Simulation summary

Calculations on NaCrSi2O6 (C2/c) with Boltzmann equation in r²SCAN+U yield a κ$_{C}$/(κ$_{P}$ + κ$_{C}$) at room temperature (r2SCAN+U phonon BTE) of 5.54 % and an average phonon linewidth-to-frequency ratio at room temperature from the Boltzmann transport equation with r2SCAN+U of 1.25 %. When AlNbO4 (C2/m) is measured, the thermal conductivity is 2 W/(m K) (polycrystal, 90.6% dense, 298 K, laser flash with DSC heat capacity). Calculations on monoclinic AlNbO$_{4}$ with Boltzmann equation in the hybrid HSE06 yield a ratio of coherences' conductivity κ$_{C}$ to total lattice thermal conductivity at room temperature (Boltzmann equation, HSE06) of 2.37 %, a κ$_{ph}$ anisotropy ratio (max/min, 300 K, HSE06-BTE) of 1.45, a smallest eigenvalue of κ$_{lat}$ (HSE06, phonon BTE, T = 300 K) of 15.04 W/mK, a mode-averaged relative phonon linewidth ⟨Γ/ω⟩ (HSE06 + BTE, 300 K) of 1.32 % and an average lattice thermal conductivity at room temperature (HSE06) of 17.39 W/mK. With Boltzmann equation in the hybrid HSE06, we obtain for O7 Si2 V2 (#2) (remark: without scattering by spins) a κ$_{ph}$ anisotropy ratio (max/min, 300 K, HSE06-BTE) of 1.05, a smallest eigenvalue of κ$_{lat}$ (HSE06, phonon BTE, T = 300 K) of 6.20 W/mK and an average lattice thermal conductivity at room temperature (HSE06) of 6.37 W/mK. With r2SCAN, we obtain for B1 Ge1 La1 O5 (#144) a lattice contribution to the thermal conductivity at room temperature, maximized over direction (Boltzmann equation, r2SCAN functional) of 4.84 W/mK.